Computed values

Task: estimate the RPBE+D3 result for LiI (P63/mmc) (remark: doubtful).
Answer: hole effective mass (harmonic mean over directions) 1.345 m_e

Q: What does DFT-PBE give for a sheet of WMoS4 (-0.5% biaxial strain in its plane)?
A: The ionization energy is 5.82 eV.

Q: What does DFT-PBE give for cubic Ni₇V₆Si₁₆ (Fm3̄m)?
A: The lattice constant a is 11.29 Å.

Task: estimate the rev-vdW-DF2 result for monoclinic Pt₂SSeTe₂ (Pm).
Answer: ΔHf -0.35 eV/atom

Task: estimate the vdW-DF-C09 result for orthorhombic FeSb₂ (Pnnm) (remark: doubtful).
Answer: density of states within about 0.2 eV of the Fermi energy 0.569 states/eV per atom

Q: What does DFT-PBEsol give for monoclinic Cd₆S₅Se (Cm)?
A: The volume is 25.4 A^3/atom.

In the lab, GaCr3 (Pm-3n) shows a volume of 12.58 Å³/atom (diffraction).
Q: What does DFT-PBEsol give for cubic GaCr₃ (Pm3̄n)?
A: The volume is 11.7 A^3/atom.

Q: What does DFT-PBE give for tetragonal Cu₂Ir (I4/mmm) (-1.5% biaxial strain in the (110) plane)?
A: The theoretical bandgap is 0.00 eV.

Q: What does DFT-PBE give for tetragonal Al₂YLaO₆ (P4/mmm) (+3% biaxial strain in the (001) plane)?
A: The volume is 11.1 A^3/atom.

Q: What does DFT (LDA) give for hexagonal Mo₂W₅N₇ (P6̄m2) (+1.5% shear strain between [0001] and [11-20])?
A: The density of states within about 0.4 eV of the Fermi energy is 0.518 states/eV per atom.

Task: estimate the DFT-PBEsol result for Cr3Si4As2 (C222) (on the lattice of V3Si4As2).
Answer: theoretical bandgap 0.00 eV

Task: estimate the PET-OMat-S+D3(BJ) (machine-learned potential) result for trigonal Sn₃HfSe₈ (P3̄m1) (-3.6% biaxial strain in the (0001) plane).
Answer: volume 24.4 A^3/atom